Simulation summary

PBE predicts that tetragonal tungsten disilicide (-0.75% [100] uniaxial strain) has an average DOS within approximately ±0.2 eV of the Fermi level of 0.092 states/eV per atom, an energy relative to the unstrained structure of 0.920 meV atom⁻¹ and an axial stress under uniaxial loading (tensile positive) of -2.871 GPa.
HSE06@PBE gives orthorhombic HfZrO<sub>4</sub> (HZO) (Cmmm) a calculated band gap E<sub>g</sub> of 5.67 eV.
r²SCAN gives hexagonal Pd<sub>6</sub>Ge<sub>2</sub>Si (P-6) (-1.2% biaxial strain parallel to (0001)) a volume of 14.8 Å3/atom.
GW (G₀W₀@LDA) gives cubic perovskite strontium titanate (+1% biaxial strain parallel to (111)) a calculated minimum direct band gap of 3.536 eV. Measurements on unstrained SrTiO3 (cubic perovskite, Pm-3m) find a smallest direct gap of 3.75 eV (Γ-Γ).
HSE06 gives monoclinic Y<sub>3</sub>Sc<sub>4</sub>InN<sub>8</sub> (Pm) a calculated band gap E<sub>g</sub> of 1.50 eV.
MACE-MPA-0 (machine-learned potential) predicts that orthorhombic Ba<sub>2</sub>Sn<sub>2</sub>O<sub>5</sub>S (Pmmm) has a volume of 16.7 Å3/atom.
LDA predicts that tetragonal Cr<sub>2</sub>In (I4/mmm) (sheared by +5.4% between the [100] and [001] axes) has a calculated band gap E<sub>g</sub> of 0.00 eV.
SCAN gives hexagonal Zn<sub>4</sub>SSe<sub>3</sub> (P-6m2) a volume of 22.7 Å3/atom.
PBEsol predicts that hexagonal NbC (niobium carbide) (P6<sub>3</sub>/mmc) (at the lattice parameters of NbN) has an elastic Debye temperature θ<sub>D</sub> of 671.8 K. Experimentally, unstrained NbC (NaCl type, Fm-3m) has a Debye temperature of 637 K (298 K, diffraction, X-ray Debye-Waller factors).
B3LYP predicts that trigonal Sc<sub>2</sub>InBN<sub>4</sub> (P3m1) has a calculated band gap E<sub>g</sub> of 2.34 eV.
WC predicts that tetragonal NaEuZn<sub>2</sub> (P4/mmm) (at 1 GPa) has an average DOS within approximately ±0.4 eV of the Fermi level of 1.049 states/eV per atom and a maximum spin magnetic moment on a single atom of 6.743 Bohr magnetons.
GW (G₀W₀@PBE) gives tetragonal MgZnO<sub>2</sub> (P4/mmm) (-0.8% [110] uniaxial strain) a calculated band gap E<sub>g</sub> of 2.90 eV. Experiment gives Mg0.5Zn0.5O (alloy) a band gap of 4.5 eV (film).
r2SCAN+D4 predicts that tetragonal HgInO<sub>2</sub> (P4mm) has an average DOS within approximately ±0.2 eV of the Fermi level of 0.337 states/eV per atom.
rigid-ion Morse (force field) predicts that monoclinic SnGe<sub>3</sub>O<sub>8</sub> (C2/m) (+1% [001] uniaxial strain) has a volume of 10.0 Å3/atom.
LDA gives B2 CoTi (Pm-3m) an average DOS within approximately ±0.2 eV of the Fermi level of 1.405 states/eV per atom, an average Fermi velocity of 3.139 10⁵ m/s and a maximum spin magnetic moment on a single atom of 0.001 Bohr magnetons.
PBEsol predicts that halite (sodium chloride) (+3% [111] uniaxial strain) has a calculated band gap E<sub>g</sub> of 4.91 eV. In experiments on unstrained NaCl (NaCl structure, Fm-3m), the band gap is 8.6 eV.
PET-OMAD-S+D3(BJ) (machine-learned potential) predicts that trigonal tellurium (-0.8% [11-20] uniaxial strain) (remark: doubtful) has a volume of 29.7 Å3/atom. In the lab, unstrained Te (P3121) shows a volume of 34.00 Å³/atom (diffraction).
PBE+D3(BJ) predicts that monoclinic BiSbTe<sub>3</sub> (Cm) has a lattice parameter a of 15.37 Å, a b-axis lattice constant of 4.278 Å, a unit-cell parameter c of 9.685 Å, a crystal density of 7.462 g/cm^3, a mean NN distance of 2.943 Å and a conventional unit cell angle β of 94.12 degrees.
PBE+D3(BJ) predicts that orthorhombic TaAlF<sub>5</sub> (Immm) (+3% biaxial strain parallel to (001)) has a lattice parameter a of 3.492 Å, a b-axis lattice constant of 7.357 Å, a unit-cell parameter c of 7.769 Å, a crystal density of 5.041 g/cm^3, a mean NN distance of 1.845 Å and a distance from aluminum to the closest atom in its first coordination shell of 1.746 Å.
PBEsol predicts that hexagonal Ta<sub>2</sub>CrN<sub>3</sub> (P-62m) (at 6 GPa) has a ΔV/V<sub>0</sub> of -1.785 %.
rev-vdW-DF2 gives hexagonal ScBN<sub>2</sub> (P-6m2) (at the lattice parameters of AlBN<sub>2</sub>) a mean NN distance of 1.662 Å and an average of the 3 shortest interatomic distances from the Sc site of 1.662 Å.
PBEsol predicts that PbSO3 (P21/m) (+2.25% biaxial strain in the (010) plane, other dimensions held) has a mean NN distance of 1.749 Å, a distance from oxygen to the closest atom in its first coordination shell of 1.540 Å and a longest O–X distance (X = first-shell neighbor) of 1.552 Å.
PBE+U gives tetragonal LiSbCrO<sub>4</sub> (P4<sub>3</sub>22) a maximum spin magnetic moment on a single atom of 3.710 Bohr magnetons.
LDA predicts that a two-dimensional crystal of VSSe (at the lattice parameters of TiSSe) (remark: doubtful) has an electron work function of 5.34 eV.
PET-OMat-S (machine-learned potential) predicts that tetragonal La<sub>3</sub>In<sub>4</sub>Cl (I4/mcm) has a Hill shear modulus of 32.03 GPa, a Hill-averaged Young's modulus of 79.13 GPa, an elastic stiffness c11 of 92.71 GPa, an elastic stiffness c12 of 18.83 GPa, an elastic stiffness c13 of 33.49 GPa and an elastic stiffness c33 of 92.59 GPa.
r²SCAN gives trigonal TaSi<sub>2</sub>C<sub>3</sub> (P3m1) (-0.8% biaxial strain parallel to (0001)) a lattice parameter a of 3.147 Å, a unit-cell parameter c of 16.06 Å, a crystal density of 6.588 g/cm^3, a mean NN distance of 1.933 Å, a distance from tantalum to the closest atom in its first coordination shell of 2.027 Å and a longest Ta–X distance (X = first-shell neighbor) of 2.157 Å.
LDA predicts that orthorhombic NbZr<sub>3</sub>O<sub>8</sub> (Pmm2) has an enthalpy of formation of -3.59 eV atom⁻¹.
PBEsol gives orthorhombic MoCoNi<sub>2</sub> (Pmmm) (at the lattice parameters of MnCoNi<sub>2</sub>) a magnetic moment of 0.00 μB per atom.
SevenNet-l3i5+D3(BJ) (machine-learned potential) gives tetragonal LiGaO<sub>2</sub> (lithium gallate) (P4/mmm) (+1.6% [001] uniaxial strain) a volume of 8.5 Å3/atom. In experiments on unstrained LiGaO2 (Pna21), the volume is 10.75 Å³/atom (diffraction).
PBE predicts that orthorhombic BaSnHf<sub>2</sub>O<sub>6</sub> (Amm2) (+1.5% [100] uniaxial strain) has an energy relative to the unstrained structure of 2.360 meV atom⁻¹ and an axial stress under uniaxial loading (tensile positive) of 3.456 GPa.
rigid-ion Morse (force field) gives BaZnO2 (P3121) a volume of 17.1 Å3/atom. In the lab, it shows a volume of 16.84 Å³/atom (diffraction).
rev-vdW-DF2 gives 1T-hafnium disulfide (P-3m1) (remark: without LO-TO splitting) a highest-frequency Γ mode without LO–TO splitting of 327 1/cm. When it is measured, the highest zone-centre phonon is 336 cm⁻¹ (single crystal, Raman scattering).